{"compound": "Li", "space_group": "Fm3̄m", "method": "r²SCAN", "volume per atom [A^3/atom]": 21.0, "measured": "volume = 21.35 Å³/atom (diffraction)"}
{"compound": "Fe1 O3 Rh1", "space_group": "R3̄", "method": "r2SCAN+U", "largest atomic magnetic moment [μB]": 3.88, "saturation magnetization [T]": 0.00, "E(lowest non-FM order) − E(FM) [meV per magnetic atom]": -23}
{"compound": "Ba3 Ca1 Ge3 Mg2", "space_group": "P2₁/m", "method": "PBE", "formation energy [eV/atom]": -0.54}
{"compound": "NiIn3", "space_group": "P42/mnm", "method": "r²SCAN", "density [g/cc]": 7.94, "decomposition energy (negative if stable) [meV per atom]": 54, "cohesive energy [eV/atom]": 3.06, "density of states at the Fermi energy [per eV per atom]": 0.43}
{"compound": "F4 Li2 Mg1", "space_group": "P4₁22", "method": "r2SCAN+rVV10", "density [g/cc]": 2.75, "decomposition energy (negative if stable) [meV per atom]": 23, "cohesive energy [eV/atom]": 4.69}
{"compound": "Cs1 Se3 Te1", "space_group": "P2₁/c", "method": "r2SCAN+rVV10", "formation energy [eV/atom]": -0.57}
{"compound": "SrZrN2", "space_group": "R-3m", "method": "r²SCAN", "magnetic moment per atom [μ_B/atom]": 0.00}
{"compound": "Eu2 Ir2 Si1", "space_group": "C2/c", "method": "r²SCAN", "bulk modulus B0 [GPa]": 102}